LaMnN₂ [I4̄2d] was studied in DFT-r2SCAN, where its ρ equals 6.57 g cm⁻³, its decomposition energy ΔE_d (compound minus competing phases) equals 217 meV per atom, its atomisation energy per atom equals 5.11 eV per atom and its electronic density of states at the Fermi level N(E_F) equals 0.05 per eV per atom.
The (112̄2) surface of PaZr₂ [P6̄m2] was studied in r2SCAN+rVV10, where its WF equals 3.7 eV.
Within DFT-r2SCAN, CaLaN₄ [P4/mmm] is found to have a shear modulus μ of 37 GPa and a modulus of elasticity of 100 GPa.
Bi3InS6 [P21/m] was studied in r2SCAN+rVV10, where its calculated band-gap energy equals 1.4 eV.
Within DFT-r2SCAN, ZrGeO4 [I41/amd] is found to have a compression modulus of 212 GPa. As measured, ZrGeO4 (I41/a) has a bulk modulus of 238 GPa (high-pressure angle-dispersive powder X-ray diffraction).
V₂SnC MAX phase was studied in DFT-r2SCAN, where its compression modulus equals 138 GPa.
The (131) surface of Cu₃NiO₆ [Cmmm] was studied in DFT-r2SCAN, where its surface energy γ equals 1.1 J/m².
Within r2SCAN+D4, LaSe2S [Cmcm] is found to have a compression modulus of 51 GPa.
Within DFT-r2SCAN, CsAsSe₂ [P2₁/c] is found to have a calculated band-gap energy of 1.9 eV.
The (010) surface of Ba₂₄Sr₁₁CrO₃₆ [Pm] was studied in DFT-r2SCAN, where its surface energy γ equals 0.5 J/m².
Within DFT-r2SCAN, MnRuSb₆ [C2/m] is found to have an average volume per atom of 26 Å³ per atom.
Within DFT-r2SCAN, the (001) surface of Fe₅Ni₂ [I4/mmm] is found to have a surface energy γ of 2.5 J/m².
Within DFT-r2SCAN, ordered Hf₀.₅Zr₀.₅CuGa [P6̄m2] is found to have an average volume per atom of 16 Å³ per atom.
Within DFT-HSE06, KGdPdO₃ [C2/m] is found to have an average volume per atom of 15 Å³ per atom. Experiment gives KGdPdO3 (C2/m) a volume of 15.04 Å³/atom (294 K, diffraction).
ordered GaSb₀.₀₆₂₅As₀.₆₈₇₅P₀.₂₅ [I4̄2m] was studied in r2SCANh, where its calculated band-gap energy equals 1.6 eV.
Within G0W0 with spin-orbit coupling, MgTeO₄ [P2/c] is found to have a calculated band-gap energy of 4.6 eV.